Computed values

Formula; Symmetry; System; Functional; Remark; Result; observed
HfZr2GeO8; Pmm2; -; DFT (PBE); -; calculated electronic band gap 1.0 eV; -
marcasite FeS2; Pnnm; -; DFT (PBEsol); -; ΘD (elastic) 727.9 K; FeS2 (phase not stated): Debye temperature = 645 K (22 to 57 K, calorimetric, mean value fitted over temperature range)
cubic RuCrCoSi; F-43m, cubic; -; MACE-MPA-0 (machine-learned potential); -; "polycrystalline longitudinal sound velocity 6.046 km/s; S-wave velocity of the polycrystalline material 2.713 km/s; ΘD (elastic) 395.9 K"; -
trigonal PtAs2; P-3m1, trigonal; initial structure: C2/m; PBE+D3(BJ); -; V/N 18 Å³/atom; PtAs2 (Pa-3): volume = 17.71 Å³/atom (diffraction)
Ru2Cu; Fm-3m; -; DFT (PBE); doubtful: the cell is unstable against strain in DFT; "C11 169.9 GPa; C12 208.6 GPa; C44 -158.6 GPa"; -
rhombohedral TiMoCN; R3m, rhombohedral; -; optB88-vdW; -; calculated electronic band gap 0.0 eV; -
rhombohedral Sn3SSe5; R3, rhombohedral; (0001)-plane biaxial strain: -1.5%; PBE+D3(BJ); -; "directional harmonic mean hole mass ⟨1/mh*⟩⁻¹ 0.452 mₑ; E_strain 4.331 meV/atom; mean biaxial stress (tension positive) -1.875 GPa"; -
monoclinic Na6Li2Ni5O10; Cm, monoclinic; -; PBE+U; -; magnetic moment 0.1 μB per atom; -
tetragonal Si3C2Ge; I-4m2, tetragonal; uniaxially strained by +1.6% along [110]; PBEsol+D3; -; V/N 13 Å³/atom; -
hexagonal AlBNAs; P-6m2, hexagonal; uniaxially strained by -2% along [11-20]; optB88-vdW; -; calculated electronic band gap 0.0 eV; -
orthorhombic Ta3NbO10; Amm2, orthorhombic; -; DFT (PBEsol); -; calculated electronic band gap 2.7 eV; -
trigonal Cd2AsCl; P3m1, trigonal; uniaxially strained by +2% along [0001]; DFT (PBE); -; V/N 32 Å³/atom; -